Mg3P2 (space group P-3m1)
functional: PET-OMat-S+D3(BJ) (machine-learned potential)
bulk elastic modulus: 68 GPa

Al4AsP3 (space group Pm, no. 6), (100) in-plane biaxial strain of +1.5%, no out-of-plane cell relaxation
functional: WC
calculated lowest direct bandgap: 1.357 eV

In6P5As (space group Cm)
functional: PET-OMAD-S (machine-learned potential)
bulk elastic modulus: 63 GPa

AuLi2Sn (space group F-43m, no. 216), under 6 GPa
functional: optB88-vdW
calculated electronic band gap: 0.00 eV

Cd2Hg4S3Te3 (space group P3m1, no. 156)
functional: DFT-PBEsol
length of lattice vector a: 4.371 Å
lattice parameter c: 21.48 Å
ρ_calc: 7.037 g/cc
mean nearest-neighbor separation: 2.646 Å

Si2WZr (space group Pmmm, no. 47), under 3 GPa
functional: PET-OMat-S (machine-learned potential)
volume per atom: 16.0 Å³/atom

GeSn2Te3 (space group P-3m1, no. 164)
functional: DFT-PBE
remark: doubtful: the gap is so narrow that the bands may be crossed or inverted
calculated lowest direct bandgap: 0.153 eV

CSiSnTi (space group R3m, no. 160)
functional: DFT-PBE
remark: doubtful: it includes the strain energy of another functional's geometry
heat of formation: 0.28 eV/atom

InNaO2 (space group R-3m, no. 166), (0001) biaxial strain, ε = +2.4%
functional: GW (G0W0@PBE)
calculated lowest direct bandgap: 3.081 eV
expt.: unstrained InNaO2 (R-3m): band gap = 3.85 eV (powder, diffuse reflectance)

ClCsI2Pb (space group Pmmm, no. 47)
functional: PBEsol0
calculated lowest direct bandgap: 3.763 eV

HfN3Ti2 (space group P-3m1, no. 164)
functional: PET-OMAD-S (machine-learned potential)
remark: without LO-TO splitting
top zone-centre optical mode: 589 cm-1

AgCl6GaK2 (space group Fm-3m, no. 225)
functional: DFT-PBEsol
calculated lowest direct bandgap: 0.613 eV

rutile-type F2Ni, (001) biaxial strain, ε = +1.6%
functional: DFT-PBEsol
strain along the (001) plane normal: -1.447 %

HfSSe (space group P3m1, no. 156), [1-100], [0001] shear strain component = +2.25%
functional: SevenNet-l3i5+D3(BJ) (machine-learned potential)
strain energy Es: 0.563 meV atom⁻¹
τ_shear: 0.351 GPa

AuClTe2 (space group Cmcm, no. 63), +1% [100] uniaxial strain, lateral dimensions fixed
functional: PBE+D3(BJ)
remark: doubtful
density of states within about 0.2 eV of the Fermi energy: 0.124 states/eV per atom

BrCl4Na5 (space group R-3m, no. 166), (11-20) biaxial strain, ε = -1.2%
functional: PBE+D3(BJ)
calculated lowest direct bandgap: 4.303 eV

CGa2S (space group R3m, no. 160)
functional: MS2
mh* (harmonic average over directions): 0.280 m0

L1₂-ordered AgPt3, [001] axis strained uniaxially by -1.5%
functional: EAM (force field)
strain energy Es: 1.412 meV atom⁻¹
tension-positive uniaxial stress: -1.991 GPa

AuInLiSn (space group F-43m, no. 216)
functional: r2SCAN+rVV10
remark: doubtful
average Fermi velocity: 9.174 10⁵ m/s

Pd2SeTe, sheet
functional: DFT-PBE
density of states within about 0.2 eV of the Fermi energy: 1.024 states/eV per atom

AlO6Sr2Ta (space group C2/m, no. 12), [010] axis strained uniaxially by -1.5%
functional: PET-OMat-S (machine-learned potential)
remark: doubtful
volume per atom: 12.1 Å³/atom

PbTiBr6, sheet, +1.6% uniaxial strain along a shortest lattice vector
functional: DFT-PBE
electron affinity χ: 5.08 eV

RuBr3 (space group P63/mcm), -1.2% biaxial strain in the (0001) plane
functional: r2SCAN+D3(BJ)
length of lattice vector a: 6.377 Å
lattice parameter c: 5.825 Å
ρ_calc: 5.516 g/cc
mean nearest-neighbor separation: 2.495 Å
d_min(Ru–first shell): 2.495 Å
maximum first-shell bond length around ruthenium: 2.495 Å
expt.: unstrained RuBr3 (P63/mcm): a = 6.487, c = 5.859 Å (293 K, diffraction); unstrained RuBr3 (hexagonal, P63/mcm): density = 5.3 g/cm³

FeH2MnO4 (space group Pmc21, no. 26), under 4 GPa
functional: SCAN
total magnetic moment per atom: 0.12 Bohr magnetons per atom